crystal  symmetry  case  observed  theory  remark  result
SrCaSTe  R3m  neutral S vacancy, 28-atom cell  -  DFT-PBE  -  computed largest spacing between adjacent energy levels near the Fermi level 0.995 eV; computed energy gap between occupied and unoccupied states 0.255 eV
TiNbCN  I-4m2  neutral V_N (next to 2 Nb and 4 Ti), supercell size: 32 atoms, reference: pure elements  -  DFT-PBEsol  -  E_form 2.44 eV
RuPdSi4 (11-20)  R-3m  d_slab = 6.1 Å  -  DFT-PBE  -  work function 4.63 eV
TiIrO4 (100)  I-4m2  d_slab = 7.7 Å  -  vdW-DF2  -  density of states within about 0.2 eV of the Fermi energy 0.387 states/eV per atom
HfZr3Ti2N6  Cm  -  -  DFT-PBEsol  -  unit-cell edge length a 10.39 Å; unit cell dimension b 3.144 Å; lattice parameter c 8.887 Å
antimony arsenide (SbAs)  R3m  (11-20) surface, d_slab = 6.1 Å  -  DFT-PBEsol  -  electron affinity (EA) 4.50 eV
Al5As2Sb3 (100)  I-4m2  d_slab = 4.2 Å  -  DFT-HSE06  -  E_vac − E_VBM 5.54 eV
rock-salt silver monochloride  Fm-3m  -  a = 5.55 Å  DFT-PBE  -  unit-cell edge length a 5.606 Å
CoCuSi4 (11-20)  R-3m  d_slab = 3.9 Å  -  DFT-PBEsol  doubtful: it includes the strain energy of another functional's geometry  surface energy 1.54 J m-2
Ba2SrTi3O9  Amm2  neutral V_Ba (site 1 of 2), 30-atom simulation cell  -  DFT-PBEsol  -  mean outward NN displacement Δr around the defect 0.046 Å; maximum host-atom displacement 0.067 Å
Ga2PAs (11-20)  P3m1  d_slab = 7.8 Å  -  DFT-PBEsol  -  electron affinity (EA) 3.88 eV
Ba2RuNbO6  P4/mmm  N_O (next to 2 Nb), 16.7% N doping  -  DFT-r2SCAN  -  density of states within about 0.4 eV of the Fermi energy 0.456 states/eV per atom
Z phase (NbCrN)  -  (100) surface, d_slab = 6.0 Å  -  DFT-PBE  doubtful  work function 3.93 eV
wolframite indium orthoniobate  -  Sn_Nb, 1-in-4 replacement  -  DFT-r2SCAN  -  unit-cell edge length a 4.860 Å; unit cell dimension b 5.828 Å; lattice parameter c 5.207 Å; avg. dopant–NN distance (6 neighbors) 2.068 Å; ΔV/V (per-atom volumes) 1.333 %
Cs3KSe6  Cm  -  -  DFT-PBE  -  atomic volume 38.9 Å3/atom
HgSnNP  P3m1  -  -  DFT-PBEsol  doubtful: it includes the strain energy of another functional's geometry  formation enthalpy 0.32 eV per atom
Ag2ZnSiSe4  I-4  -  -  optB88-vdW  doubtful: it includes the strain energy of another functional's geometry  formation enthalpy -0.37 eV per atom
InAlSb2  R3m  Cd_In, 1-in-7 replacement  -  DFT-PBE  doubtful  substitutional energy 0.41 eV
dicesium trisulfide (Cs2S3)  Cmc21  -  -  DFT-PBE  -  computed band-gap energy 1.36 eV
CoCuAl2  P4/mmm  -  -  PET-OMat-S (machine-learned potential)  -  stiffness matrix element C44 111.3 GPa; Poisson's ratio νH in the Hill approximation 0.296
Cu2SSe  P3m1  -  -  DFT-PBE  -  density of states within about 0.4 eV of the Fermi energy 0.362 states/eV per atom
WMoN2  P3m1  neutral Mo_W, 36-atom simulation cell  -  DFT-r2SCAN  -  density of states within about 0.4 eV of the Fermi energy 0.648 states/eV per atom
Ba2OS (11-20)  R-3m  d_slab = 8.3 Å  -  HSEsol  -  computed band-gap energy 3.09 eV
Al6As2PSb3  P31m  -  -  DFT-PBE  -  computed band-gap energy 0.26 eV